First-principles data

orthorhombic Ge₃SiC₂ (space group Imm2) was studied in DFT (r2SCAN), where its average DOS within approximately ±0.2 eV of the Fermi level equals 0.217 states/eV per atom.
rock salt yttrium nitride (-0.8% biaxial strain parallel to (110)) was studied in QSGW, where its computed direct gap Eg,dir equals 1.764 eV. Experimentally, unstrained YN (Fm-3m) has a smallest direct gap of 1.45 eV (powder, optical absorption edge).
Within DFT (r2SCAN), Rb2InBiI6 (space group R3) is found to have an electron band mass of 0.27 mₑ.
Mg2Sn4Se5Te (space group P3m1) was studied in v2-sregTM (remark: doubtful: the gap is so narrow that the bands may be crossed or inverted), where its computed direct gap Eg,dir equals 0.109 eV.
tetragonal Sc₃CoAg₂ (space group P4/mmm) was studied in TPSS, where its average DOS within approximately ±0.2 eV of the Fermi level equals 0.726 states/eV per atom, its degree of spin polarisation around EF equals 7.76 % and its highest spin magnetic moment among all atomic sites equals 0.974 Bohr magnetons.
hexagonal FeIr₃ (space group P6₃/mmc) (in the WIr₃ lattice) was studied in DFT (LDA), where its net spin moment equals 0.66 μ_B/atom.
tetragonal Hf₂GeSiO₈ (space group P4̄m2) was studied in WC, where its hole effective mass mh* harmonically averaged over directions equals 3.311 mₑ.
orthorhombic Ba₂HfZrF₁₂ (space group C222) (+1% biaxial strain parallel to (100)) was studied in hybrid DFT (HSE06), where its computed Eg equals 8.78 eV.
Within hybrid DFT (HSE06), monoclinic Ta₂Nb₄FeIr (space group Pm) is found to have an average DOS within approximately ±0.2 eV of the Fermi level of 0.372 states/eV per atom.
bcc Ar (space group Im-3m) was studied in HSE06+D3 (remark: doubtful: two programs disagree under rVV10), where its atomic volume equals 42.8 Å³ per atom.
Within DFT-PBEsol, tetragonal YCd₂Ga₂ (space group I4/mmm) is found to have an E_form of -0.26 eV/atom.
Within DFT (r2SCAN), rhombohedral Y₃C₂ (space group R3̄m) (under 1 GPa pressure) is found to have an a-axis length of 3.617 Å, a lattice parameter c of 27.92 Å, a mass density of 4.579 g cm⁻³, a mean NN distance of 2.428 Å, a minimum first-shell coordination distance d_min of C of 2.379 Å and a distance from C to its farthest first-shell neighbor of 2.626 Å.